We ran PET-OMat-S (machine-learned potential) on Mn substituting for Co (site 1 of 3) in RuCo5Al6 (space group P4/mmm) (1 in 10) and found that its substitutional energy is 0.9 eV.
When Al₂Ga₂InSb₅(100) surface (space group #44) (6.7 Å thick film) is calculated with PBE+D3 (remark: doubtful: it includes the strain energy of another functional's geometry), the γ_surf is 0.6 J m-2.
We ran r2SCAN on SiC (space group R-3m) and found that its V/N is 11 A^3/atom. Experiment gives SiC (24-layer polytype, R3m) a volume of 10.37 Å³/atom (diffraction).
We ran MS2 on a neutral V_N center (next to 3 Al and 3 Ga) in Al₂GaN₃ (space group #164) (24-atom simulation cell, with respect to the elemental phases) (remark: doubtful: it includes the strain energy of another functional's geometry) and found that its formation energy is 4.1 eV.
When ZrGeTe₄(110) surface (space group #36) (11.5 Å thick film) is calculated with MACE-MPA-0 (machine-learned potential), the γ_surf is 0.5 J m-2.
When a 2D slab of W₂MoTe₆ is calculated with LDA, the E_form is -0.1 eV atom⁻¹.
When a 2D slab of Bi₂Te₃ (space group #166) (2-layer-thick film) is calculated with PBE+D3(BJ), the theoretical band gap is 0.6 eV. In experiments on Bi2Te3 (rhombohedral tetradymite, R-3m), the band gap is 0.14 eV (film, 10 layers, 300 K, ARPES).
We ran PBE on CrB-type VB(001) surface (5.9 Å thick film) and found that its mean NN distance is 1.965 Å, its film thickness t from the outermost nuclear positions is 4.361 Å and its minimum nearest-neighbour distance is 1.742 Å.